First-principles data

Formula; Symmetry; Case; Theory; Remark; Result; expt.
Re3Fe3Pt2; Amm2; -4.5% uniaxial strain along [001]; GGA-PBE; -; computed electronic band gap 0.00 eV; -
Na3V6N11; #100; -; GGA-PBEsol; -; conduction-band effective mass 1.41 m_0; -
LiCr4Co3O12; #204; -; PBE+U; -; largest on-site spin moment 2.770 Bohr magnetons; -
AuGaO2; #156; -; SevenNet-0 (machine-learned potential); without LO-TO splitting; ω_max(Γ) 739 cm⁻¹; -
TiSiO4; #65; biaxial ε∥ = +1.6%, (001) plane; rigid-ion Morse (force field); -; "strain-induced change in total energy 6.204 meV atom⁻¹; mean in-plane stress σ∥ (positive = tensile) 6.354 GPa"; -
Sr2CrPbO6; #225; -; LDA+U; doubtful: the smearing may have much effect on the result; magnetization M 0.21 μB/atom; -
ordered W0.75Mo0.25S2; #25; -; DFT-LDA; -; computed electronic band gap 0.75 eV; W0.75Mo0.25S2 (alloy, P63/mmc): band gap = 2.27 eV (1 layer, 300 K, scanning tunnelling spectroscopy)
GaSb; #123; -; GGA-PBEsol; -; V/N 22.9 A^3/atom; -